DFT results

| Compound | Space group | Theory | Result | observed |
|---|---|---|---|---|
| tetragonal BiOBr | - | HSE06+D3, of the electrons alone, at long wavelengths | refractive index 2.458; birefringence 0.315 | BiOBr (layered BiOBr, P4/nmm): refractive index = 2.2 (nanostructure, at 1550 nm, in the basal plane, spectral ellipsometry) |
| double perovskite LiLa2SbO6 | - | r2SCAN, of the electrons alone, at long wavelengths | refractive index 2.036; birefringence 0.036 | - |
| LiSbP2Se6 | P21, monoclinic | r2SCAN, of the electrons alone, at long wavelengths | refractive index 2.670; birefringence 0.288 | - |
| Na2AuAs | Cmcm | r2SCAN, of the electrons alone, at long wavelengths | refractive index 3.510; birefringence 1.872 | - |
| LiZnI6Br | P1, triclinic | r2SCAN, of the electrons alone | refractive index 2.162 | - |
| ZrGeTe4 | Cmc21, orthorhombic | r2SCAN, of the electrons alone, at long wavelengths | refractive index 3.670; birefringence 0.785 | - |
| Cs2W2O7 | P21/c, monoclinic | r2SCAN, of the electrons alone, at long wavelengths | refractive index 1.820; birefringence 0.116 | - |
| CrO3 | Ama2, orthorhombic | r2SCAN, of the electrons alone, at long wavelengths | refractive index 1.934; birefringence 0.471 | CrO3 (Ama2): refractive index = 1.722 (film, at 248 nm) |